1. PbMgZnN2 [P2/c]: PBE calculated band gap 0.00 eV
2. NbCoCu [Imma]: r2SCAN a-axis lattice constant 4.768 Å, lattice parameter b 4.797 Å, c-axis lattice parameter 6.995 Å, ρ_calc 8.942 g/cc, average nearest-neighbor distance 2.528 Å, distance from niobium to the closest atom in its first coordination shell 2.803 Å
3. Sb2TaOsO8 [I-4]: SevenNet-l3i5 (machine-learned potential) V/N 13.3 Å³/atom
4. ordered RbBr0.5Cl0.5 [P4/mmm, #123]: GW (G₀W₀@LDA) calculated band gap 6.83 eV
5. PtGe [I-4m2]: PBEsol V/N 16.7 Å³/atom [experimental value: PtGe (Pnma): volume 16.08 Å³/atom (diffraction)]
6. MoTi2NbN4 [P4/mmm, #123], 4 GPa: PBE calculated band gap 0.00 eV
7. La2Si3O9 [P63/m, #176]: LDA conduction-band effective mass 1.22 m0
8. white tin (Sn): PBE V/N 28.4 Å³/atom [experimental value: volume 27.06 Å³/atom (298 K, diffraction)]
9. wurtzite-derived MgGeN2: LDA (remark: doubtful: it includes the strain energy of another functional's geometry) formation energy -0.86 eV atom⁻¹
10. Pt5B4 [P63/mmc]: PET-OMat-S (machine-learned potential) V/N 11.8 Å³/atom
11. ZnCdAsF [P-6m2, #187], 6 GPa: HSEsol calculated band gap 0.00 eV
12. SnCuO2, two-dimensional crystal, uniaxial strain of -1% parallel to the shortest primitive vector: PBE calculated band gap 0.00 eV
13. ordered Al0.5In0.5Sb [R3m, #160]: PBE+D3 ΔE vs. P-4m2 order 7.945 meV per atom
14. SnInMn6C2 [P4/mmm, #123]: WC (remark: doubtful: it includes the strain energy of another functional's geometry) formation energy -0.05 eV atom⁻¹
15. cubic perovskite TiSrO3, 4 GPa: PBEsol average high-frequency dielectric constant 6.322, directionally averaged long-wavelength refractive index 2.514, signed birefringence (n_ε − n_ω) 0.000 [experimental value: TiSrO3 (Pm-3m) at ambient pressure: electronic permittivity 6.2 (square of refractive index), refractive index 2.49 (average index, visible); TiSrO3 (phase not stated) at ambient pressure: size of the birefringence 0.0024 (single crystal, fully 18O-substituted, approximate low-temperature maximum, under 1.40 kV/cm along [110], rotating analyzer)]
16. Si2GeC [P63mc, #186], +1.5% (0001) biaxial strain: GFN1-xTB (tight binding) total DOS at the Fermi energy 0.047 states/eV per atom, elastic strain energy 4.995 meV per atom, average in-plane stress (σ_xx + σ_yy)/2 (tensile > 0) 3.138 GPa
17. NaNbSeS [P-6m2]: LDA conduction-band effective mass 0.50 m0
18. AlGaInSb3 [P3m1, #156]: mBJ directionally averaged hole effective mass (harmonic mean) 0.131 m0
19. Ni2PtCoSi4 [Pm, #6]: PBE formation energy -0.56 eV atom⁻¹
20. Sr14Fe3As12 [R3]: PBE a-axis lattice constant 13.01 Å, c-axis lattice parameter 17.34 Å
21. In5P2As2Sb [I-4m2]: LDA a-axis lattice constant 4.275 Å, c-axis lattice parameter 30.14 Å, ρ_calc 5.473 g/cc, average nearest-neighbor distance 2.593 Å
22. S [P3121, #152]: PBE elastic tensor component C33 92.68 GPa, elastic tensor component C44 0.81 GPa, ν_VRH 0.251 [experimental value: S (amorphous, glassy): Poisson's ratio 0.379 (273 K)]
23. ordered In0.75Ga0.25P [P-43m, #215]: PBEsol V/N 23.9 Å³/atom
24. PdZnAl6 [Pmmm], -3% uniaxial strain along [100], other dimensions held: PBE calculated band gap 0.00 eV